[r2SCAN+rVV10] In3AsSe2I2 [Imm2]: average volume per atom = 33 Å^3/atom
[optB86b-vdW] monoclinic TeIBr [P21/c, no. 14]: average volume per atom = 40 Å^3/atom
[r2SCAN+rVV10] rhombohedral Ca3Au5P4 [R-3m, no. 166]: average volume per atom = 21 Å^3/atom
[r2SCAN+U] orthorhombic LiNbWO4 [Pmm2, no. 25]: average volume per atom = 11 Å^3/atom
[r2SCAN+rVV10] tetragonal Li2SrBi2 [P4/nmm, no. 129]: average volume per atom = 27 Å^3/atom
[r2SCAN+rVV10] tetragonal La2ScSi2 [P4/mbm, no. 127]: average volume per atom = 25 Å^3/atom
[r2SCAN meta-GGA] tetragonal YbNi2P2 [I4/mmm, no. 139]: average volume per atom = 14 Å^3/atom
[r2SCAN meta-GGA] tetragonal ordered PdCd0.5Zn0.5 [I4/mmm, no. 139]: average volume per atom = 15 Å^3/atom
[r2SCAN+rVV10] orthorhombic Cs2SnSb2 [Ibam, no. 72]: average volume per atom = 46 Å^3/atom
[r2SCAN meta-GGA] Li5SbO5 [C2/m]: average volume per atom = 10 Å^3/atom; vs experiment: volume 9.64 Å³/atom (diffraction)
[r2SCAN meta-GGA] YbAuIn [P-62m]: average volume per atom = 23 Å^3/atom; vs experiment: volume 23.06 Å³/atom (293 K, diffraction)
[r2SCAN meta-GGA] rhombohedral LiPt2Be [R-3m, no. 166]: average volume per atom = 12 Å^3/atom
[r2SCAN meta-GGA] orthorhombic YNi2IrPt2 [Cmmm, no. 65]: average volume per atom = 16 Å^3/atom
[r2SCAN meta-GGA] orthorhombic Tl2Ba3N4 [Pnna, no. 52]: average volume per atom = 21 Å^3/atom
[r2SCAN+rVV10] monoclinic BeGe2F6 [C2, no. 5]: average volume per atom = 14 Å^3/atom
[r2SCAN+rVV10] tetragonal Re2Cu8Al5 [I4/mmm, no. 139]: average volume per atom = 13 Å^3/atom